Calculated properties

F6 Mn1 Ni1 in No. 148; DFT (r2SCAN) (remark: without LO-TO splitting); highest Γ-point phonon frequency: 601 cm^-1
Pb4 S7 Sn3 in No. 44; PET-OMat-S (machine-learned potential) (remark: without LO-TO splitting); highest Γ-point phonon frequency: 222 cm^-1
21H-SiC in No. 156, (0001) biaxial strain, ε = +1.5%; DFT (PBEsol) (remark: without LO-TO splitting); highest Γ-point phonon frequency: 935 cm^-1; vs experimental value: unstrained SiC (3-layer polytype, F-43m): highest zone-centre phonon 795 cm⁻¹ (Raman)
Al4 As1 Bi5 Ga2 in No. 156; PET-OMAD-S (machine-learned potential) (remark: without LO-TO splitting); highest Γ-point phonon frequency: 326 cm^-1
C<sub>3</sub>H<sub>5</sub>N<sub>5</sub> in No. 14, at p = 2 GPa; PET-OMat-S+D3(BJ) (machine-learned potential) (remark: without LO-TO splitting); highest Γ-point phonon frequency: 3105 cm^-1
Ba2AgCuTe2F2 in P-4m2; DFT (PBEsol) (remark: without LO-TO splitting); highest Γ-point phonon frequency: 240 cm^-1
Al2 Cu3 W1 in No. 194; DFT (PBEsol) (remark: without LO-TO splitting); highest Γ-point phonon frequency: 360 cm^-1
Ba4Sr3MgSn4 in Pm; PET-OMat-S (machine-learned potential) (remark: without LO-TO splitting); highest Γ-point phonon frequency: 164 cm^-1
O4 Rb2 U1 in No. 65; DFT (r2SCAN) (remark: without LO-TO splitting); highest Γ-point phonon frequency: 692 cm^-1
C2F6Hg2O6S2 in P-1, at 6 GPa; SevenNet-0+D3(BJ) (machine-learned potential) (remark: without LO-TO splitting); highest Γ-point phonon frequency: 1176 cm^-1
Ga3 Ni1 Sr1 in No. 107; PET-OMat-S (machine-learned potential) (remark: without LO-TO splitting); highest Γ-point phonon frequency: 214 cm^-1
Ag1 Cl3 K1 in No. 167; PET-OMat-S (machine-learned potential) (remark: without LO-TO splitting); highest Γ-point phonon frequency: 241 cm^-1
Ga1 H1 Si1 Sr1 in No. 156, (10-10) biaxial strain, ε = -2.4%; PET-MAD-S 1.6+D3(BJ) (machine-learned potential) (remark: without LO-TO splitting); highest Γ-point phonon frequency: 1161 cm^-1
La2RhGa4Ge2 in I4/mmm; DFT (PBEsol) (remark: without LO-TO splitting); highest Γ-point phonon frequency: 238 cm^-1
Al5 Ir6 Zn1 in No. 65; PET-MAD-S 1.6 (machine-learned potential) (remark: without LO-TO splitting); highest Γ-point phonon frequency: 432 cm^-1
Re5 Si1 in No. 65; DFT (PBEsol) (remark: without LO-TO splitting); highest Γ-point phonon frequency: 285 cm^-1
Ni1 Si2 in No. 225; DFT (PBEsol) (remark: without LO-TO splitting); highest Γ-point phonon frequency: 330 cm^-1
Al1 Cu2 Mo1 in No. 123; hybrid DFT (HSE06) (remark: without LO-TO splitting); highest Γ-point phonon frequency: 302 cm^-1
Ni5 Pd1 Pt1 Ru1 in No. 123; PET-OMat-S (machine-learned potential) (remark: without LO-TO splitting); highest Γ-point phonon frequency: 254 cm^-1
Al2 B3 N7 Sc2 in No. 44; DFT (PBEsol) (remark: without LO-TO splitting); highest Γ-point phonon frequency: 983 cm^-1
Fe1 Mn2 Pd6 in No. 69; MACE-MPA-0 (machine-learned potential) (remark: not the ground state; without LO-TO splitting); highest Γ-point phonon frequency: 228 cm^-1
Po1 Sn1 in No. 216; DFT-LDA (remark: without LO-TO splitting); highest Γ-point phonon frequency: 111 cm^-1
Gd1 Rb1 S1 Se1 in No. 10; DFT (PBEsol) (remark: without LO-TO splitting); highest Γ-point phonon frequency: 234 cm^-1
ordered Cs<sub>1.5</sub>K<sub>1.5</sub>P in No. 166; SG4 (remark: without LO-TO splitting); highest Γ-point phonon frequency: 219 cm^-1
CaInSn in P63/mmc; DFT (PBEsol) (remark: without LO-TO splitting); highest Γ-point phonon frequency: 233 cm^-1
Al1 Au1 La1 in No. 187; SevenNet-0 (machine-learned potential) (remark: without LO-TO splitting); highest Γ-point phonon frequency: 228 cm^-1
Cd2 Mg2 Te5 Zn1 in No. 160; MACE-MPA-0 (machine-learned potential) (remark: without LO-TO splitting); highest Γ-point phonon frequency: 174 cm^-1
Pb3 Se1 Te2 in No. 164; AM05 (remark: without LO-TO splitting); highest Γ-point phonon frequency: 129 cm^-1
Co2 Nb1 Pt1 in No. 225; PET-OMat-S (machine-learned potential) (remark: without LO-TO splitting); highest Γ-point phonon frequency: 170 cm^-1
ordered Mg<sub>0.25</sub>Zn<sub>0.75</sub>Pt in No. 139; DFT (PBEsol) (remark: without LO-TO splitting); highest Γ-point phonon frequency: 318 cm^-1
V1 W7 in No. 123; PET-OMat-S (machine-learned potential) (remark: without LO-TO splitting); highest Γ-point phonon frequency: 277 cm^-1
Fe4 Ga5 Si3 in No. 5; MACE-MPA-0 (machine-learned potential) (remark: without LO-TO splitting); highest Γ-point phonon frequency: 381 cm^-1